DFT results

Formula; Symmetry; System; experiment; Functional; Calculated band gap Eg [eV]
tetragonal TaRuCo2; I4/mmm; -; -; mBEEF; 0.0
tetragonal LiGaSnSe4; I-4; -; -; GW (G₀W₀@HSE06); 3.1
Cs2MoF6; P-3m1; -; -; HSE06; 2.2
CsFeF6; R-3m; -; -; rSCAN; 2.4
orthorhombic PbSi2Ge3; C2221; -; -; HSE06; 0.6
K4Cu2AsSb; Amm2; -2% uniaxial strain along [100]; -; DD-RSH-CAM; 2.0
orthorhombic Cu2Se3; Cmcm; -; -; rev-vdW-DF2; 0.0
hexagonal WMo2Se2Te4; P-6m2; -; -; HSE06; 0.9
alpha-PbO2-type GeO2; Pbcn; -; GeO2 (rutile, P42/mnm): band gap = 4.68 eV (10 K, optical absorption); r2SCAN; 2.5
rhombohedral In5AsSb4; R-3m; under 4 GPa pressure; -; TM; 0.0
alpha-tellurium dioxide; -; -; optical gap = 3.69 eV (from a Tauc plot for an indirect gap, at room temperature, by diffuse reflectance, on a powder); HSE06; 4.2
orthorhombic yttrium orthoaluminate (YAlO3); Pnma; (100)-plane biaxial strain: +3%; -; r2SCAN; 5.9
tetragonal MgPb4SSe4; I4/m; under 1.5 GPa pressure; -; r2SCAN; 1.1
rhombohedral PbMgSSe; R-3m; -; -; HSE06; 1.0
monoclinic MgNiPt3S5O3; Cm; -; -; PBEsol+DMFT; 0.5
orthorhombic Zn2GaIn; Pmma; -; -; optB88-vdW; 0.0